Computed values

half-Heusler TiCoSb [F-43m], +2.4% biaxial strain in the (001) plane | GGA-PBEsol (remark: without LO-TO splitting) | highest phonon wavenumber at q = 0 (without LO–TO splitting) 263 cm-1; vs experiment: unstrained TiCoSb (half-Heusler, F-43m): highest zone-centre phonon 264 cm⁻¹ (300 K, Raman spectroscopy)